Computed values

YInO3 (P63cm) by DFT-r2SCAN -> pressure dependence of the mean index of refraction d⟨n⟩/dP -1.31 10⁻³ per GPa, highest photoelastic stress coefficient 3.52 per TPa, maximum acousto-optic figure of merit M_2 for longitudinal waves 0.63 10⁻¹⁵ s³/kg, largest Brillouin scattering figure of merit n⁷p²/ρv 10.1 10⁻⁹ m² s/kg
monoclinic Li2MoF6 (lithium hexafluoromolybdate(IV)) (P21/c, no. 14) by r2SCAN+U (remark: the magnetic order is undecided) -> largest site-resolved magnetic moment 1.10 μB, magnetisation μ_0M 0.23 T, magnetic energy difference ΔE = E_other − E_FM (lowest-energy other order) -0.1 meV per magnetic atom
trigonal Ta5MgLa3O18 (P321, no. 150) by DFT-PBEsol -> magnetic moment 0.00 Bohr magnetons per atom
orthorhombic OsMoSi (Pnma, no. 62) by a learned potential, on a structure that the potential relaxed and DFT didn't -> MLIP-relaxed volume (no DFT relaxation) 14.08 A^3/atom, MLIP formation energy (MLIP-relaxed structure, no DFT relaxation) -0.243 eV atom⁻¹, energy relative to competing phases from a machine-learning potential, on a geometry optimized with the potential but not with DFT 50 meV/atom
SiB4S4 (I-4) by r2SCAN+rVV10 -> V/N 13.2 A^3/atom
hexagonal SiO2 (silica) (P6/mmm, no. 191) by DFT-HSE06 (remark: without LO-TO splitting) -> maximum zone-center phonon frequency (no LO-TO splitting) 1235 cm⁻¹ [experiment: SiO2 (rutile (stishovite), P42/mnm): highest zone-centre phonon 967 cm⁻¹ (Raman scattering)]
rhombohedral PtPdTe2 (R3m, no. 160) by r2SCAN+rVV10, from the Fermi surface -> directionally averaged Drude plasma energy 6.17 eV
cubic Al4YCa (F-43m, no. 216) by DFT-r2SCAN -> density 3.18 g/cm3, formation energy ΔE_cp relative to the most competing phases 17 meV/atom, atomization energy per atom 3.88 eV atom⁻¹, electronic density of states at the Fermi level N(E_F) 0.51 per eV per atom
rhombohedral Zn2Ba3As2O2 (R-3m, no. 166) by DFT-r2SCAN -> ion-clamped dielectric constant (r²SCAN) 8.14
orthorhombic CuLuSrTe3 (Cmcm, no. 63) by r2SCAN+rVV10 -> E_form -1.36 eV atom⁻¹
trigonal MoNb8C8 (P-31m, no. 162) by DFT-PBEsol -> magnetic moment 0.00 Bohr magnetons per atom
rhombohedral TiGe2O6 (R3, no. 146) by r2SCAN+rVV10 -> V/N 10.3 A^3/atom
monoclinic HfCs2Cl4F2 (C2/m, no. 12) by r2SCAN+rVV10 -> V/N 28.7 A^3/atom
AuAlGeSe4 (I-4) by DFT-HSE06 -> calculated minimum direct energy gap 1.86 eV
trigonal Zn5Au4K3 (P-3m1, no. 164) by r2SCAN+rVV10 -> V/N 25.2 A^3/atom
tetragonal Tc2Zr (I41/amd, no. 141) by DFT-r2SCAN -> V/N 17.0 A^3/atom [experiment: Tc2Zr (P63/mmc): volume 17.01 Å³/atom (diffraction)]
BaP3 (C2/m) by r2SCAN+rVV10 -> frequency of the lowest Γ-point optical mode 68 cm⁻¹, frequency of the highest optical mode at the Γ point (LO–TO splitting included) 450 cm⁻¹
monoclinic GaPtSe (P21/c, no. 14) by DFT-HSE06 -> magnetic moment 0.00 Bohr magnetons per atom
orthorhombic IrYGe2 (Immm, no. 71) by DFT-r2SCAN -> rms Fermi velocity 5.20 10⁵ m/s, ω_p,max/ω_p,min 1.97
orthorhombic Ta2ScO2N3 (Cmcm, no. 63) by r2SCAN with independent particles and HSE06's gap, at 589 nm -> optical birefringence at λ = 589 nm (provided ħω is below the direct bandgap) 0.581, sub-direct-gap refractive index n(589 nm) 2.72
hexagonal Y3LiSiSe7 (P63, no. 173) by DD-r2SCANH with spin-orbit coupling -> calculated band gap E_g 2.95 eV
tetragonal Al5CoLu (P4/mmm, no. 123) by DFT-r2SCAN -> V/N 16.5 A^3/atom
cubic OsSc2Li (Fm-3m, no. 225) by DFT-r2SCAN -> V/N 17.2 A^3/atom
tetragonal HfTe (P4/nmm, no. 129), wavelength: 633, thickness: 10 by r2SCAN+D4 -> CIELAB chroma C*_ab 2, solar absorption efficiency of a flat surface 58 %, daylight transmission through a film of thickness 10 nm 28 %, photon-energy span of the hyperbolic band 0.00 eV
orthorhombic Sn2Y (Cmmm, no. 65) by DFT-r2SCAN -> E_form -0.61 eV atom⁻¹ [experiment: Sn2Y (Cmcm): formation enthalpy -195 kJ/mol (give or take 0.043, at room temperature, by calorimetry)]
trigonal SnCo3MnV (P-3m1, no. 164) by DFT-r2SCAN -> magnetic moment 1.17 Bohr magnetons per atom
triclinic TlKCsAsS3 (P1, no. 1) by DFT-HSE06 -> calculated band gap E_g 2.90 eV
tetragonal SnCs2Cl4 (I4/mmm, no. 139) by r2SCAN+rVV10 with independent particles and HSE06's gap -> ion-clamped dielectric constant within the independent-particle approximation (IPA) 3.78, variation of the optical absorption onset with polarisation 1.13 eV, maximum theoretical power conversion efficiency (PCE) of a solar absorber layer 500 nm thick 23.3 %, optical absorption coefficient α at 589 nm 9.44 per μm
LuCuTe2 (P3m1) by r2SCAN+rVV10 -> static dielectric constant ε_0 16.7
rhombohedral AsPS3 (R3m, no. 160) by an independent-particle absorption spectrum (r2SCAN+rVV10, shifted to HSE06's gap) -> maximum theoretical power conversion efficiency (PCE) of a solar absorber layer 50 nm thick 27.4 %, double refraction for 589 nm light 1.623, refractive index at a wavelength of 589 nm 6.36, calculated absorption onset relative to the band gap 0.09 eV
cubic AlTcSc2 (Fm-3m, no. 225) by r2SCAN+rVV10 -> calculated band gap E_g 0.00 eV
NaGa2AlF6 (Fm-3m) by DFT-r2SCAN -> V/N 13.3 A^3/atom